Simulation summary

According to HSE06, TiPtZn (Cmcm, #63) has a volume of 15 Å³/atom. At the PBEsol+DMFT level, ZrRuNiZn (Pmmm, #47) shows a largest lasting moment of a d shell in the paramagnet of 0.061 μB, a largest instantaneous moment of a d shell of 1.419 μB and a mass enhancement of the quasiparticles of 1.099. At the LC-ωPBE level, zincblende magnesium telluride shows a computed smallest direct gap of 7.859 eV. Experimentally, MgTe (F-43m) has a band gap of 3.6 eV. At the vdW-DF3-opt2 level, KBa2ReO6 (Fm-3m, #225) shows a lowest optical phonon at the zone centre (negative if imaginary) of -156.2 cm⁻¹. According to r²SCAN, KCd2InSe2S2 (Fmm2, #42) has a computed band gap of 1.4 eV. According to PET-OMat-S (machine-learned potential), LaRhAu2 (I4/mmm) has a volume of 20 Å³/atom. At the optPBE-vdW level, CaSnTeO6 (P312, #149) shows an elastic constant C13 of 51.57 GPa, an elastic constant C33 of 104.8 GPa, an elastic constant C44 of 43.40 GPa, a Poisson's ratio (Hill average) of 0.280, a longitudinal speed of sound in a polycrystal of 5.695 km/s and a transverse speed of sound in a polycrystal of 3.147 km/s. At the PBEsol level, Cd2AgZn (Pm, #6) (remark: doubtful) shows a mean Fermi velocity of 11.23 10⁵ m/s. According to r²SCAN, GaAlNAs (P2221, #17) (+2% biaxial strain in the (010) plane, other dimensions held) has an energy relative to the unstrained cell of 9.699 meV/atom and a mean in-plane stress, positive in tension of 4.655 GPa. According to r²SCAN, Pt5Ga (C2/m, #12) has a density of states within about 0.2 eV of the Fermi level of 0.840 states/eV per atom. According to rev-vdW-DF2, AlSiTe (R-3m, #166) has a volume of 27 Å³/atom. According to r²SCAN+D3(BJ)-ATM+SOC, Zr3Mo (Imma, #74) has a volume of 21 Å³/atom. At the r²SCAN level, PtBiS (P213, #198) shows a Poisson's ratio (Hill average) of 0.345, a longitudinal speed of sound in a polycrystal of 3.688 km/s, a transverse speed of sound in a polycrystal of 1.795 km/s and an elastic Debye temperature of 216.2 K. According to LDA, Cs2PbCl2At2 (I4/mmm, #139) has a mean electron effective mass of 0.26 m_e. According to HSE06, Ga5AlP4Sb2 (Pmm2, #25) has a computed band gap of 1.0 eV. According to r²SCAN, In2PAs (P3m1, #156) (-2.4% biaxial strain in the (0001) plane) has a lowest optical phonon at the zone centre (negative if imaginary) of 36.92 cm⁻¹. According to DD-r²SCANH, Ca2ZnTe2S (Immm, #71) has a computed smallest direct gap of 2.709 eV. According to r²SCAN+D3(BJ), YScO3 (yttrium orthoscandate) (Pnma, #62) (remark: without LO-TO splitting) has a highest zone-center phonon frequency of 675 cm-1. According to HSE06, MnCuGa (P63/mmc, #194) has a net magnetic moment of 1.4 μB/atom. According to r²SCAN+SOC, Na2HgF5 (P4/mmm) has a density of states within about 0.2 eV of the Fermi level of 0.544 states/eV per atom. At the PET-OMat-S (machine-learned potential) level, ScAl2N3 (I-4m2, #119) (-2.25% uniaxial strain along [100]) shows a volume of 12 Å³/atom. At the r²SCAN level, Ge3Se5O (P1, #1) shows a mean electron effective mass of 0.63 m_e. According to r²SCAN+D3(BJ), Te2Se (R3m, #160) (at 1.5 GPa) has a lattice constant a of 4.021 Å, a lattice constant c of 18.89 Å, a density of 6.295 g/cm³, a mean distance to the nearest neighbour of 2.882 Å, a shortest distance from Te to its first shell of neighbours of 2.830 Å and a longest distance from Te to its first shell of neighbours of 2.986 Å. According to LDA, NbMoN (P4/nmm, #129) (+1% biaxial strain in the (001) plane) has a computed band gap of 0.0 eV.